DFT results

Compound; Symmetry; Case; Functional; Mean atomic volume [A^3/atom]; lab value
ZnTe; F-43m; at 4 GPa; bond-order (force field); 25.9; ZnTe (F-43m) at ambient pressure: volume 28.22 Å³/atom (diffraction)